crystal & symmetry & method & enthalpy of formation [eV per atom] & lab value \\
\hline
K1 Mo2 O6 & No. 225 & r2SCAN & -2.15 & - \\
SrZn4Al & Cmmm & r2SCAN & -0.25 & - \\
TbHo2BiO3 & C2/m & r2SCAN & -3.09 & - \\
Li2PtGe & F-43m & r2SCAN & -0.66 & - \\
Hg1 Na2 S2 & No. 58 & r2SCAN+rVV10 & -0.90 & - \\
Al1 Ga1 Pd1 & No. 62 & r2SCAN & -0.54 & - \\
Tc1 Y3 & No. 62 & r2SCAN & -0.06 & - \\
K3AuS2 & R-3c & r2SCAN+rVV10 & -1.11 & - \\
Ca1 Cd1 In6 & No. 225 & r2SCAN & -0.17 & - \\
Br1 F1 Sn1 & No. 64 & r2SCAN+rVV10 & -1.65 & - \\
Li1 Pd1 Sb1 & No. 216 & r2SCAN+rVV10 & -0.54 & - \\
Sr2AcCu3O6 & C2/m & r2SCAN+rVV10 & -2.15 & - \\
Ba1 Pb3 Se4 & No. 139 & r2SCAN+rVV10 & -1.08 & - \\
K2 P2 Re1 & No. 72 & r2SCAN+rVV10 & -0.48 & - \\
Nb1 Zr1 & No. 221 & r2SCAN & 0.16 & - \\
Ag2Se & P21/c & r2SCAN+rVV10 & -0.11 & Ag2Se (P212121): formation enthalpy -43 kJ/mol (298 K, thermochemical tables) \\
La2BeN2 & I4/mmm & PBE & -1.05 & - \\
Co2 Cs1 S6 Ta1 & No. 162 & r2SCAN & -0.90 & - \\
TaWSi & P-62m & r2SCAN & -0.45 & - \\
Ba1 N2 Zn2 & No. 164 & r2SCAN & -0.30 & - \\
S1 Ta1 & No. 187 & rev-vdW-DF2 & -0.79 & - \\
As2 Co1 Zr6 & No. 189 & r2SCAN & -0.78 & - \\
Ca1 Mg1 P2 Se6 & No. 146 & r2SCAN+rVV10 & -0.87 & - \\
Au1 Br1 I3 Sb1 & No. 1 & r2SCAN & -0.31 & - \\